{"formula": "MgTe", "sg": "F-43m", "case": "-2.4% uniaxial strain along [001]", "xc": "r2SCAN", "density [g/cm³]": 3.760, "mean distance to the nearest neighbour [Å]": 2.794, "shortest distance from Mg to its first shell of neighbours [Å]": 2.794, "longest distance from Mg to its first shell of neighbours [Å]": 2.794, "mean transverse strain [%]": 0.954, "observed": "unstrained MgTe (phase not stated): density = 3.86 g/cm³ (hexagonal)"}
{"formula": "ReRh2", "sg": "Immm, #71", "xc": "WC", "density of states within about 0.2 eV of the Fermi level [states/eV per atom]": 0.911, "mean Fermi velocity [10⁵ m/s]": 4.454}
{"formula": "ordered In0.8Ga0.2As0.2Sb0.8", "sg": "Imm2, #44", "case": "biaxial ε_∥ = +2.4%, (001) plane", "xc": "r2SCAN", "volume [Å³ per atom]": 33.3}
{"formula": "PdAuIn2", "sg": "P-3m1", "xc": "PET-OMat-S (machine-learned potential)", "lowest optical phonon at the zone centre (negative if imaginary) [cm⁻¹]": 77.69}
{"formula": "MgScNO", "sg": "P4/mmm, #123", "xc": "r2SCAN+D3(BJ)-ATM", "remark": "doubtful", "mean electronic relative permittivity": 6.205, "long-wavelength refractive index (mean over directions)": 2.491}
{"formula": "TaPd2In", "sg": "P4/mmm, #123", "xc": "HISS", "remark": "without LO-TO splitting", "highest zone-center phonon frequency [cm⁻¹]": 186}
{"formula": "BaNi2P2", "sg": "I4/mmm, #139", "case": "at 3 GPa", "xc": "r2SCAN", "volume [Å³ per atom]": 17.7}
{"formula": "HfV4W", "sg": "F-43m, #216", "xc": "LAK", "density of states within about 0.2 eV of the Fermi level [states/eV per atom]": 1.676}
{"formula": "SrAgSeCl", "sg": "P4/nmm", "xc": "PBEsol", "remark": "doubtful", "static dielectric constant": 18.6}
{"formula": "MgNi2Al", "sg": "P4/mmm, #123", "case": "uniaxial [110] strain of +0.75%", "xc": "r2SCAN", "calculated band gap [eV]": 0.00}
{"formula": "CrGaNbVO8", "sg": "Cm, #8", "xc": "HSE06", "volume [Å³ per atom]": 12.1}
{"formula": "ZnInF6", "sg": "R-3", "case": "+5.4% shear strain between [0001] and [1-100]", "xc": "r2SCAN", "remark": "without LO-TO splitting", "highest zone-center phonon frequency [cm⁻¹]": 549}
{"formula": "TeSe3O8", "sg": "Pm, #6", "xc": "r2SCAN+D3(BJ)", "hole mass (harmonic mean over directions) [m_e]": 1.831, "highest zone-centre vibration of the computed cell [cm⁻¹]": 928.2}
{"formula": "CsCl-type potassium hydride", "case": "biaxial ε_∥ = -1.2%, (001) plane", "xc": "LDA", "volume [Å³ per atom]": 16.6, "observed": "unstrained KH (Fm-3m): volume = 23.15 Å³/atom (diffraction)"}
{"formula": "ScZn2BiO6", "sg": "R3, #146", "xc": "r2SCAN+D3(BJ)-ATM", "lowest optical phonon at the zone centre (negative if imaginary) [cm⁻¹]": 104.4, "mean electronic relative permittivity": 5.021, "long-wavelength refractive index (mean over directions)": 2.241}
{"formula": "TiTaNi2Al4", "sg": "Pmm2, #25", "xc": "HSE06", "volume [Å³ per atom]": 14.3}
{"formula": "NbPtMo2Se8", "sg": "Pmm2", "xc": "r2SCAN+D3(BJ)", "density of states within about 0.4 eV of the Fermi level [states/eV per atom]": 0.532}
{"formula": "CaSnS2", "sg": "P4/mmm, #123", "xc": "HLE16", "mean electron effective mass [electron masses]": 0.16}
{"formula": "BaZn2SiGe", "sg": "Imm2, #44", "xc": "r2SCAN", "calculated band gap [eV]": 0.00}
{"formula": "K2PtS2", "sg": "Immm", "case": "+3% biaxial strain in the (010) plane", "xc": "PBEsol", "remark": "without LO-TO splitting", "highest zone-center phonon frequency [cm⁻¹]": 344}
{"formula": "La2NiAg", "sg": "P4/mmm", "xc": "rSCAN", "formation energy [eV per atom]": -0.23}
{"formula": "Sc3Hf2AlRh6", "sg": "Immm, #71", "case": "-3.6% (010) biaxial strain, out-of-plane dimension fixed", "xc": "MACE-MPA-0 (machine-learned potential)", "energy relative to the unstrained cell [meV/atom]": 50.30, "mean in-plane stress, positive in tension [GPa]": -15.00}
{"formula": "8H-SiC", "sg": "P63mc", "xc": "MEAM (force field)", "volume [Å³ per atom]": 10.4, "observed": "volume = 10.34 Å³/atom (8-layer polytype, diffraction)"}
{"formula": "WSi", "sg": "P4/nmm, #129", "case": "uniaxial [100] strain of +2%", "xc": "r2SCAN+SOC", "volume [Å³ per atom]": 14.1}
{"formula": "ErPtBi", "sg": "F-43m, #216", "case": "biaxial ε_∥ = -2%, (001) plane", "xc": "r2SCAN", "remark": "doubtful: the differences between the cells may be largely numerical noise or rounding", "density of states within about 0.2 eV of the Fermi level [states/eV per atom]": 2.256, "mean Fermi velocity [10⁵ m/s]": 0.340, "spin polarisation near the Fermi level [%]": -96.59}
{"formula": "Ba2LuPO6", "sg": "Fm-3m, #225", "xc": "SevenNet-l3i5+D3(BJ) (machine-learned potential)", "formation energy [eV per atom]": -2.87}
{"formula": "TiFeCoSi", "sg": "F-43m, #216", "case": "biaxial ε_∥ = +0.75%, (001) plane", "xc": "r2SCAN", "density [g/cm³]": 6.867, "mean distance to the nearest neighbour [Å]": 2.465, "shortest distance from Ti to its first shell of neighbours [Å]": 2.465, "longest distance from Ti to its first shell of neighbours [Å]": 2.465, "strain normal to the (001) plane [%]": -0.832}
{"formula": "Mn3Ru", "sg": "Pm-3m", "xc": "GAM", "remark": "doubtful: a missing or small moment may come from starting with too little spin, or none", "volume [Å³ per atom]": 11.5}
{"formula": "Cu3Ir4Si2", "sg": "P-3m1, #164", "xc": "MACE-MPA-0 (machine-learned potential)", "shear modulus (Hill average) [GPa]": 79.52, "Young's modulus (Hill average) [GPa]": 215.4, "elastic constant C11 [GPa]": 395.8, "elastic constant C12 [GPa]": 225.9, "elastic constant C13 [GPa]": 175.9, "elastic constant C33 [GPa]": 308.6}
{"formula": "CuTl2PSe2", "sg": "I-4m2, #119", "xc": "r2SCAN", "volume [Å³ per atom]": 26.4}
{"formula": "hexagonal trilithium phosphide", "sg": "P6_3/mmc, #194", "case": "at 12 GPa", "xc": "GW (G0W0@PBEsol)", "calculated band gap [eV]": 1.11}
{"formula": "CaAg2SiSTe3", "sg": "Cm, #8", "xc": "HSE06", "calculated band gap [eV]": 1.97}